Calculated properties

CoMnGe in #189 by PBEsol+SOC => near-Fermi-level density of states (DOS, window half-width ≈ 0.2 eV) 0.602 states/eV per atom, largest atomic spin magnetic moment 3.098 μB, maximum on-site orbital magnetic moment (absolute value) 0.037 μB [experiment: CoMnGe (hexagonal Ni2In-type, P63/mmc): ordered moment = 2.4 μB (for Mn, NMR)]
Ni5FeAs in #123, P = 5 GPa by HSE06 => near-Fermi-level density of states (DOS, window half-width ≈ 0.2 eV) 0.162 states/eV per atom, spin polarization near the Fermi level 1.59 %, largest atomic spin magnetic moment 3.555 μB
Zr5Te4 in #87, (001) in-plane biaxial strain of -1.6% by vdW-DF-C09 => near-Fermi-level density of states (DOS, window half-width ≈ 0.2 eV) 0.593 states/eV per atom
SnTa4C2As in #187, (0001) in-plane biaxial strain of +0.8% by r2SCAN => near-Fermi-level density of states (DOS, window half-width ≈ 0.2 eV) 0.344 states/eV per atom, strain energy per atom 1.334 meV per atom, average in-plane stress (σxx + σyy)/2 (tensile > 0) 2.023 GPa
WMoIrCu in Pmm2, at 10 GPa by PBEsol => near-Fermi-level density of states (DOS, window half-width ≈ 0.2 eV) 0.648 states/eV per atom, average Fermi velocity 4.212 10⁵ m/s
TiZrHf6N2 in #123 by r2SCAN+D3(BJ) => near-Fermi-level density of states (DOS, window half-width ≈ 0.2 eV) 0.813 states/eV per atom
NiOBr in #59 by BEEF-vdW => near-Fermi-level density of states (DOS, window half-width ≈ 0.2 eV) 0.556 states/eV per atom, spin polarization near the Fermi level 42.35 %, largest atomic spin magnetic moment 0.692 μB
Cd4S3Te in #65 by r2SCAN => near-Fermi-level density of states (DOS, window half-width ≈ 0.2 eV) 0.093 states/eV per atom
Pb2Tl2KCs in #99 by HSEsol (remark: doubtful: the k-mesh, or the interpolation on it, may be too coarse) => near-Fermi-level density of states (DOS, window half-width ≈ 0.2 eV) 0.192 states/eV per atom
Co5Ni2RhRu2 in #166 by r2SCAN-L => near-Fermi-level density of states (DOS, window half-width ≈ 0.2 eV) 1.249 states/eV per atom, spin polarization near the Fermi level -55.36 %, largest atomic spin magnetic moment 2.041 μB
ZrAl3-type InPd3, uniaxial strain ε = +1% along [001] by PBEsol (remark: doubtful: the average over energy may be far from the value at the Fermi level itself, and can even change the other way) => near-Fermi-level density of states (DOS, window half-width ≈ 0.2 eV) 0.498 states/eV per atom
Mg2ScTiIr2Zn2 in P-4m2, on the lattice of Mg2TiVIr2Zn2 by PBEsol => near-Fermi-level density of states (DOS, window half-width ≈ 0.2 eV) 0.608 states/eV per atom, isotropic shear modulus μ (Hill approximation) 59.63 GPa, E_Hill 160.6 GPa, elastic stiffness coefficient c11 287.7 GPa, elastic stiffness coefficient c12 79.43 GPa, elastic stiffness coefficient c13 156.1 GPa